First-principles data

bcc mercury / r2SCAN+D3(BJ) / theoretical electronic band gap 0.00 eV; vs expt.: Hg (solid): band gap 0 eV (a metal, no gap)
(110) cubic aluminum antimonide surface (F-43m), thickness t = 17.4 Å / PBE+D4 / theoretical electronic band gap 0.66 eV; vs expt.: bulk AlSb (zincblende, F-43m): band gap 1.6 eV (0 K)
monoclinic MgVPO<sub>6</sub> (Cm) / HSE03 / theoretical electronic band gap 3.59 eV
trigonal strontium digermanide (P-3m1) / HSE06 / theoretical electronic band gap 0.00 eV
(100) orthorhombic TaVO<sub>5</sub> surface (Pmn2<sub>1</sub>), thickness t = 9.4 Å / HSEsol / theoretical electronic band gap 3.03 eV
rhombohedral BiSbSeTe<sub>2</sub> (R3m), freestanding sheet, 3 monolayers / HSE06@PBE / theoretical electronic band gap 0.50 eV
cubic AlGa<sub>3</sub>Sb<sub>4</sub> (P-43m) / PBE (remark: doubtful: the gap is so narrow that the bands may be crossed or inverted) / theoretical electronic band gap 0.05 eV
GaAlO3 (Cm) / HSE06@PBE / theoretical electronic band gap 4.97 eV; vs expt.: GaAlO3 (alloy, R-3c): band gap 6.45 eV (film, XPS energy-loss onset)